Computed values

Crystal & Symmetry & Case & lab value & Functional & Remark & Result \\
\hline
NbCo₅ & Cmmm & ISPIN = 1 & - & AM05 & doubtful: it includes the strain energy of another functional's geometry & energy relative to the ferromagnetically initialized state 31.48 meV per Co atom \\
Cd2Hg2Te3S & P1 & - & - & DFT-PBEsol & doubtful: it relaxed to a cell whose proportions differ from the given one's by over 8%; without LO-TO splitting & highest optical phonon frequency at Γ 259 cm^-1 \\
Y₂Ga₂Ge₂N & I4/mmm & P = 7.5 GPa & - & DFT-r2SCAN & - & N(E) within ~0.2 eV of EF 0.340 states/eV per atom \\
V₆WSi & Pm3̄ & - & - & optB88-vdW & - & N(E) within ~0.2 eV of EF 0.835 states/eV per atom \\
Mo₃Cd & Pm3̄n & - & - & DFT (LDA) & - & formation energy 0.28 eV/atom \\
Ba₂RuFeO₆ & Fm3̄m & uniaxial strain ε = +1.5% along [111] & - & v2-sregTM & - & N(E) within ~0.2 eV of EF 0.479 states/eV per atom; spin polarisation near the Fermi level 68.25 %; highest spin moment of any atom 3.923 μB \\
CoAgNi₅ & R3m & - & - & DFT-PBEsol & - & volume 11.4 Å^3/atom \\
Ag₃Ga₂BiSe₆ & C2/m & - & - & PET-OMAD-S (machine-learned potential) & - & lowest Γ-point phonon frequency excluding acoustic modes (imaginary reported as negative) 21.30 cm^-1 \\
InGa₃PSb₃ & Amm2 & +3% biaxial strain in (100), no Poisson relaxation & - & DFT-PBEsol & - & R at 589 nm 42.58 %; n(589 nm) 3.996; n(193 nm) 0.731; extinction coefficient at 193 nm 2.126 \\
TaCo & P4/nmm & - & - & DFT-PBEsol & doubtful: it relaxed to a cell whose proportions differ from the given one's by over 8% & volume 13.9 Å^3/atom \\
C₆H₆Br₂N₂O & P1̄ & - & - & DFT (LDA) & doubtful & harmonic mean of the directional hole effective masses 4.430 m0 \\
GeSiO₄ & I4₁md & +3% isotropic strain within the (001) plane & - & DFT-PBEsol & - & volume 9.0 Å^3/atom \\
CuCo₂Al₃ & I4/mmm & strained +4.5% in shear between [100] and [001] & - & DFT-PBEsol & - & N(E) within ~0.4 eV of EF 0.507 states/eV per atom; strain-induced change in total energy 10.08 meV per atom; shearing stress (τ) 6.081 GPa \\
C₈H₄Cl₂N₂ & C2/c & - & - & PET-MAD-S 1.6+D3(BJ) (machine-learned potential) & without LO-TO splitting & highest optical phonon frequency at Γ 3193 cm^-1 \\
HfRu3N4 & C2/m & - & - & DFT-PBEsol & - & volume 10.1 Å^3/atom \\
Ti₃Ta₃Si₄ & Amm2 & - & - & PET-OMat-S (machine-learned potential) & - & formation energy -0.72 eV/atom \\
Ti5Ag3 & P4/mmm & - & - & DFT-HSE06 & - & N(E) within ~0.2 eV of EF 0.446 states/eV per atom; spin polarisation near the Fermi level -12.77 % \\
Hf2V3Mo2 & R-3m & - & - & DFT-HSE06 & doubtful: this method may have relaxed the cell to another structure than the given one & formation energy 0.13 eV/atom \\
C3Si & Pmma & +3% biaxial strain in the (001) plane & - & DFT-PBEsol & - & strain-induced change in total energy 25.74 meV per atom; average in-plane normal stress (+ tensile, − compressive) 16.55 GPa \\
C₁₈H₈S₄ & P2₁/c & - & - & rVV10 & - & harmonic mean of the directional hole effective masses 1.316 m0 \\
MgIn2S4 & R-3m & - & - & r2SCAN+rVV10 & - & calculated minimum direct band gap 1.482 eV \\
Mg₅ZrTa₃ & C2/m & C2/m site ordering, fraction of unlike pairs = 43% & - & DFT-HSE06 & - & N(E) within ~0.4 eV of EF 0.404 states/eV per atom \\
K₄CuCl₅ & R3m & - & - & DFT-PBEsol & - & harmonic mean of the directional hole effective masses 3.756 m0 \\
Sc₂MnVO₆ & R3 & - & - & DFT-HSE06 & - & calculated E_gap 0.00 eV \\
HfSn₃O₈ & P2 & P = 3 GPa & - & DFT-r2SCAN & - & longest Sn–X distance (X = first-shell neighbor) 2.112 Å; ΔV/V -1.456 % \\
W₂Nb₃Ni & Pmmm & using the W₂Mo₃Ni cell parameters & - & DFT-PBEsol & - & N(E) within ~0.2 eV of EF 0.867 states/eV per atom \\
MoPt₇ & P6̄m2 & - & - & MS-B86bl & - & N(E) within ~0.2 eV of EF 1.222 states/eV per atom \\
Mg2SiO4 & Cmc21 & - & Mg2SiO4 (Pnma): volume = 10.36 Å³/atom (295 K, diffraction) & DFT-r2SCAN & - & volume 8.6 Å^3/atom \\
VFe₂Al & P4/mmm & - & - & WC & - & volume 11.4 Å^3/atom \\
Co₅Al & P6̄2m & - & - & DFT (LDA) & - & volume 10.4 Å^3/atom \\
Co5Ge & P-3m1 & at 5 GPa & - & DFT-r2SCAN & - & magnetic moment 1.45 μB per atom \\
CdZn5Se4Te2 & P31m & - & - & DFT-HSE06 & - & cell length a 7.236 Å; lattice parameter c 6.864 Å; density 5.390 g/cm^3; average nearest-neighbor distance 2.516 Å; smallest first-neighbour distance of selenium 2.462 Å; longest Se–X distance (X = first-shell neighbor) 2.677 Å \\